Task: estimate the DFT-PBE result for Cu2InAlO4 [P2/m] (remark: doubtful).
Answer: mean electronic relative permittivity 5.385 and long-wavelength refractive index (mean over directions) 2.321

Q: What does DFT-PBE give for Na2CuSi2O6 [P21/c] (remark: doubtful)?
A: The hole mass (harmonic mean over directions) is 9.335 m_e.

Task: estimate the PET-OMat-S (machine-learned potential) result for Li2SrGa2 [I4/mmm] (+1% biaxial strain in the (001) plane).
Answer: energy relative to the unstrained cell 0.751 meV/atom and mean in-plane stress, positive in tension 0.541 GPa

Experimentally, unstrained InAs (F-43m) has a volume of 27.79 Å³/atom (diffraction).
Q: What does PET-OMAD-S+D3(BJ) (machine-learned potential) give for cubic indium arsenide [F-43m, No. 216] (-2.4% equibiaxial strain in (001))?
A: The volume is 27 Å³ per atom.